{"formula": "tetragonal Zn₄TiSc₅", "sg": "P4/mmm", "xc": "r2SCAN", "d ln M/d ln V": 1.18, "bulk modulus −V(∂P/∂V) [GPa]": 79.0}
{"formula": "BiMgFe2O6", "sg": "R3", "xc": "r2SCAN+U", "d ln M/d ln V": 0.16, "bulk modulus −V(∂P/∂V) [GPa]": 158}
{"formula": "monoclinic Ga₂InSr₈", "sg": "C2/m", "xc": "r2SCAN", "d ln M/d ln V": 2.36, "bulk modulus −V(∂P/∂V) [GPa]": 18.9}
{"formula": "Hf3MoMn8", "sg": "P1", "xc": "r2SCAN", "d ln M/d ln V": 1.71, "bulk modulus −V(∂P/∂V) [GPa]": 91.0}
{"formula": "CeGa2", "sg": "P6/mmm", "experiment": "bulk modulus = 72 GPa (powder, high-pressure X-ray diffraction)", "xc": "r2SCAN", "d ln M/d ln V": 1.17, "bulk modulus −V(∂P/∂V) [GPa]": 64.7}
{"formula": "FePt9Sn2", "sg": "P4/mmm", "xc": "r2SCAN", "d ln M/d ln V": 0.24, "bulk modulus −V(∂P/∂V) [GPa]": 229}
{"formula": "tetragonal BiAl₂Sr₅", "sg": "I4/mcm", "xc": "r2SCAN", "d ln M/d ln V": -0.02, "bulk modulus −V(∂P/∂V) [GPa]": 25.6}
{"formula": "rhombohedral Al₃Co₁₄Pr₂", "sg": "R3̄m", "xc": "r2SCAN", "remark": "4f moments left out", "d ln M/d ln V": 0.78, "bulk modulus −V(∂P/∂V) [GPa]": 118}